At the r2SCAN+rVV10 level, AgGe3SbTe5 (space group R3m) shows a calculated VBM–CBM gap of 0.3 eV.
According to HSE06 hybrid DFT, HgZnTe2 (space group P-4m2) has a calculated VBM–CBM gap of 0.9 eV.
According to GGA-PBE, SrRu2Si2 (space group I4/mmm) (without spin polarization) has a calculated VBM–CBM gap of 0.0 eV.
According to HSE06 hybrid DFT, COS (space group R3m) has a calculated VBM–CBM gap of 6.1 eV.
At the r2SCAN+U level, Cs2TiF6 (space group Fm-3m) shows a calculated VBM–CBM gap of 5.8 eV.
At the HSE06 hybrid DFT level, HfVF8 (space group Cmmm) shows a calculated VBM–CBM gap of 4.1 eV.
According to HSEsol, CsLiHgCl4 (space group I-4) has a calculated VBM–CBM gap of 4.7 eV.
At the HSE06 hybrid DFT level, KAg3S2 (space group P-3m1) shows a calculated VBM–CBM gap of 2.8 eV.
At the HSE06 hybrid DFT level, Li11Sb2N7 (space group P1) shows a calculated VBM–CBM gap of 3.0 eV.
According to HSE06 hybrid DFT, KSiBO4 (space group R3) has a calculated VBM–CBM gap of 7.2 eV.
At the vdW-DF-cx level, Tl2Se (space group P-3m1) shows a calculated VBM–CBM gap of 0.0 eV.
At the r2SCAN meta-GGA level, LiZr3N4 (space group R-3m) shows a calculated VBM–CBM gap of 0.0 eV.
At the HSE06 hybrid DFT level, K2HfS3 (space group P6_3/mcm) shows a calculated VBM–CBM gap of 2.0 eV.
At the r2SCAN meta-GGA level, Sc3Co2Al4 (space group P-6) shows a calculated VBM–CBM gap of 0.0 eV.
At the r2SCANh level, Lu2MgTiO6 (space group Pmc21) shows a calculated VBM–CBM gap of 4.3 eV.
According to r2SCAN meta-GGA, PbHgF6 (space group Amm2) has a calculated VBM–CBM gap of 0.4 eV.
According to r2SCAN+U, Cu2CoO3 (space group C2/m) has a calculated VBM–CBM gap of 0.7 eV. In the lab, Cu2CoO3 (Pmmn) shows a band gap of 1.34 eV (nanostructure, diffuse reflectance).
At the an optimally tuned hybrid with spin-orbit coupling level, ilmenite NaSbO3 (space group R-3) shows a calculated VBM–CBM gap of 5.5 eV. Experiment gives it a band gap of 3.6 eV (ilmenite).
At the HSE06 hybrid DFT level, 4H-AlN (space group P63mc) shows a calculated VBM–CBM gap of 5.3 eV. In the lab, AlN (4H, P63mc) shows a band gap of 5.9 eV (film, 298 K, approximate value, epitaxial layer on 4H-SiC, reflectance spectra).
According to r2SCAN meta-GGA, WReCo2Si2 (space group Cmc21) has a calculated VBM–CBM gap of 0.0 eV.
At the HSE06 hybrid DFT level, Pb2CuReO6 (space group P-1) shows a calculated VBM–CBM gap of 2.8 eV.
According to r2SCAN meta-GGA, Mn4As2S (space group Pmmn) has a calculated VBM–CBM gap of 0.6 eV.
According to r2SCAN+U, TlFeF3 (space group Cmmm) has a calculated VBM–CBM gap of 2.5 eV.
At the HSE06 hybrid DFT level, NaPrPtSn (space group F-43m) (remark: 4f levels left out) shows a calculated VBM–CBM gap of 0.7 eV.